formula & space group & theory & remark & result & observed \\
\hline
KMnP & P4/nmm, tetragonal & r²SCAN & - & maximum local moment m$_{max}$ 3.91 μ_B; saturation magnetization 0.00 T; energy change from FM to the most stable non-FM ordering -456 meV per magnetic atom & ordered moment = 3.96 μB (powder, for Mn, 12 K, neutron diffraction) \\
NaMnSb & P4/nmm, tetragonal & r2SCAN+rVV10 & - & maximum local moment m$_{max}$ 4.14 μ_B; saturation magnetization 0.00 T; energy change from FM to the most stable non-FM ordering -338 meV per magnetic atom & ordered moment = 4.08 μB (PbFCl type, for Mn, extrapolated to 0 K) \\
SrTc2Si2 & I4/mmm & r²SCAN & - & maximum local moment m$_{max}$ 0.77 μ_B; saturation magnetization 0.00 T; abs(P(E$_{F}$)) 0.0 %; energy change from FM to the most stable non-FM ordering -9 meV per magnetic atom & - \\
LaCoN & P42/mmc & r²SCAN & - & maximum local moment m$_{max}$ 1.41 μ_B; saturation magnetization 0.00 T; abs(P(E$_{F}$)) 0.0 %; energy change from FM to the most stable non-FM ordering -8 meV per magnetic atom & - \\
GdY(PO$_{4}$)$_{2}$ & I$\bar{4}$m2, tetragonal & r²SCAN & the magnetic order is undecided & maximum local moment m$_{max}$ 6.88 μ_B; saturation magnetization 0.56 T; energy change from FM to the most stable non-FM ordering 0.0 meV per magnetic atom & - \\
MnP-type RuP & - & r²SCAN & - & maximum local moment m$_{max}$ 0.26 μ_B; saturation magnetization 0.00 T; abs(P(E$_{F}$)) 0.0 %; energy change from FM to the most stable non-FM ordering -8 meV per magnetic atom & - \\
HfTiPd$_{4}$Pt$_{2}$ & I4/mmm, tetragonal & r²SCAN & - & maximum local moment m$_{max}$ 0.21 μ_B; saturation magnetization 0.00 T; abs(P(E$_{F}$)) 0.0 %; energy change from FM to the most stable non-FM ordering -0.6 meV per magnetic atom & - \\
Mn$_{2}$TiS$_{6}$ & P$\bar{3}$m1, trigonal & r2SCAN+rVV10 & the magnetic order is undecided & maximum local moment m$_{max}$ 3.02 μ_B; saturation magnetization 0.42 T; energy change from FM to the most stable non-FM ordering 0.0 meV per magnetic atom & - \\
Nb2PTe2 & P63/mmc & r2SCAN+rVV10 & - & maximum local moment m$_{max}$ 0.13 μ_B; saturation magnetization 0.04 T; abs(P(E$_{F}$)) 36 %; energy change from FM to the most stable non-FM ordering 0.0 meV per magnetic atom & - \\
V$_{2}$PN & P6$_{3}$/mmc, hexagonal & r²SCAN & - & maximum local moment m$_{max}$ 0.58 μ_B; saturation magnetization 0.00 T; abs(P(E$_{F}$)) 0.0 %; energy change from FM to the most stable non-FM ordering -6.5 meV per magnetic atom & - \\
Cs2HgMnCl6 & Fm-3m & r2SCAN+U+rVV10 & - & maximum local moment m$_{max}$ 4.45 μ_B; saturation magnetization 0.00 T; energy change from FM to the most stable non-FM ordering -22 meV per magnetic atom & - \\
SrMnSn & P4/nmm, tetragonal & r2SCAN+rVV10 & - & maximum local moment m$_{max}$ 4.20 μ_B; saturation magnetization 0.00 T; energy change from FM to the most stable non-FM ordering -204 meV per magnetic atom & - \\
Ir2MoGa & I4/mmm & r²SCAN & the magnetic order is undecided & maximum local moment m$_{max}$ 0.83 μ_B; saturation magnetization 0.23 T; abs(P(E$_{F}$)) 70 %; energy change from FM to the most stable non-FM ordering 0.5 meV per magnetic atom & - \\
LiMnSb & P-3m1 & r²SCAN & - & maximum local moment m$_{max}$ 4.15 μ_B; saturation magnetization 0.00 T; energy change from FM to the most stable non-FM ordering -251.3 meV per magnetic atom & - \\
NaMgMnGe$_{2}$ & P4/nmm, tetragonal & r²SCAN & - & maximum local moment m$_{max}$ 3.83 μ_B; saturation magnetization 0.00 T; abs(P(E$_{F}$)) 0.0 %; energy change from FM to the most stable non-FM ordering -111 meV per magnetic atom & - \\
Hf$_{2}$TiSb & I4/mcm, tetragonal & r²SCAN & the magnetic order is undecided & maximum local moment m$_{max}$ 0.05 μ_B; saturation magnetization 0.04 T; abs(P(E$_{F}$)) 7 %; energy change from FM to the most stable non-FM ordering 1 meV per magnetic atom & - \\
FePd2H2 & I4/mmm & r²SCAN & - & maximum local moment m$_{max}$ 3.42 μ_B; saturation magnetization 0.00 T; abs(P(E$_{F}$)) 0.0 %; energy change from FM to the most stable non-FM ordering -26 meV per magnetic atom & - \\
BaNI & C2/m, monoclinic & r2SCAN+rVV10 & - & maximum local moment m$_{max}$ 0.06 μ_B; saturation magnetization 0.02 T; abs(P(E$_{F}$)) 45 %; energy change from FM to the most stable non-FM ordering 14 meV per magnetic atom & - \\
La$_{2}$Lu$_{3}$Pd$_{2}$Ag$_{2}$ & Cmmm, orthorhombic & r²SCAN & the magnetic order is undecided & maximum local moment m$_{max}$ 0.07 μ_B; saturation magnetization 0.02 T; abs(P(E$_{F}$)) 3 %; energy change from FM to the most stable non-FM ordering 1 meV per magnetic atom & - \\
Ti$_{3}$Ta$_{2}$Sb & P$\bar{3}$m1, trigonal & r²SCAN & - & maximum local moment m$_{max}$ 0.99 μ_B; saturation magnetization 0.00 T; abs(P(E$_{F}$)) 0.0 % & - \\
Li$_{2}$CoF$_{4}$ & C2/m, monoclinic & r2SCAN+U & the magnetic order is undecided & maximum local moment m$_{max}$ 2.64 μ_B; saturation magnetization 0.48 T; energy change from FM to the most stable non-FM ordering 0.0 meV per magnetic atom & - \\
Na2CrAs & Cmcm & r2SCAN+rVV10 & - & maximum local moment m$_{max}$ 3.62 μ_B; saturation magnetization 0.00 T; energy change from FM to the most stable non-FM ordering -242 meV per magnetic atom & - \\
Ti2Sb & I4/mmm & r²SCAN & - & maximum local moment m$_{max}$ 0.58 μ_B; saturation magnetization 0.00 T; abs(P(E$_{F}$)) 0.0 %; energy change from FM to the most stable non-FM ordering -14 meV per magnetic atom & - \\
LaScZn$_{2}$ & P4/mmm, tetragonal & r²SCAN & - & maximum local moment m$_{max}$ 0.20 μ_B; saturation magnetization 0.07 T; abs(P(E$_{F}$)) 3 %; energy change from FM to the most stable non-FM ordering 5 meV per magnetic atom & - \\